[DFT (PBEsol)] Ta₂NbW₂C₅ (space group R-3m), pressurized to 10 GPa: atomic volume = 10.4 A^3/atom
[GFN1-xTB (tight binding)] TiO₂(B) (space group C2/m), under biaxial strain of -1.5% in the (001) plane: atomic volume = 10.4 A^3/atom [lab value: unstrained TiO2 (P42/mnm): volume = 10.39 Å³/atom (300 K, diffraction)]